Simulation summary

Formula; Space group; System; Functional; Remark; Result; experiment
C15 TaV₂; -; Mn_Ta defect, 1 in every 8 substituted; r2SCAN; -; "mean density of states in a window of roughly ±0.4 eV centred on EF 1.165 states/eV per atom; electron spin polarization in an energy window around EF -8.42 %; total spin magnetic moment of the cell 0.954 μB; maximum local spin moment 3.370 μB"; -
NiPtBi₂; P3̄m1, #164; (112̄0) facet, 4.3-Å-thick slab; HSE06; doubtful; vacuum work function 3.81 eV; -
CsKZn₂As₂; P3̄m1, #164; -; PET-MAD-S 1.6 (machine-learned potential); -; volume per atom 28.4 Å³/atom; -
YMnNiGe₂; I4̄m2, #119; -; HSE06; -; net spin moment 0.88 μB per atom; -
Hf3PdNiCuAl3; P-6; -; HISS+SOC; -; calculated energy gap 0.00 eV; -
2H-MoSSe; P6₃mc, #186; sheet, layer number N = 1; rev-vdW-DF2; -; harmonic mean of the directional hole effective masses 0.677 m₀; -
Ba2Mg2AlGa; Imma; -; PET-OMAD-S (machine-learned potential); -; volume per atom 30.4 Å³/atom; -
AlGa₃S₄I₄; Cm, #8; -; r2SCAN+D3(BJ); -; bulk modulus B0 19 GPa; -
Sr₂Sn; Pnma, #62; (001) facet, 5.0-Å-thick slab; r2SCAN; -; ionization energy 1.90 eV; -
Sn4Si3Ge5; P3m1; neutral Si-on-Sn antisite (site 4 of 4), 36-atom cell, from the pure elements; PBEsol; -; formation enthalpy -0.05 eV; -
CrVO4-type InPO₄; -; Pb_In defect, 1 in every 8 substituted; r2SCAN; -; "total spin magnetic moment of the cell 1 μB; maximum local spin moment 0.216 μB"; -
BaSn₃O₄; P6̄2c, #190; -; r2SCAN; -; "a-axis lattice constant 7.704 angstrom; c-axis length 6.072 angstrom"; -
WPd5Cu4; P4/mmm; (110) surface, 5.9 Å film; HSE06; doubtful: it includes the strain energy of another functional's geometry; surface energy 1.68 J/m²; -
Ag₅In₂Sn₂; P1̄, #2; -; PBEsol; -; "a-axis lattice constant 3.097 angstrom; b-axis lattice constant 5.407 angstrom; c-axis length 11.50 angstrom; ρ 9.240 g cm⁻³; avg. NN distance rNN 2.856 angstrom; shortest nearest-neighbor distance 2.842 angstrom"; -
RbTlO; C2/m, #12; -; r2SCAN; -; "a-axis lattice constant 13.60 angstrom; b-axis lattice constant 3.686 angstrom; c-axis length 6.427 angstrom"; a = 13.42, b = 3.676, c = 6.366 Å (on the paper's own axes)
2H-BaNiO3; P63/mmc; Al substituting for Ni, 1 in 6; PBEsol; doubtful: the moment doesn't fit the electron count, so bands are partly filled on this k-mesh; "total spin magnetic moment of the cell 0.828 μB; maximum local spin moment 0.078 μB"; -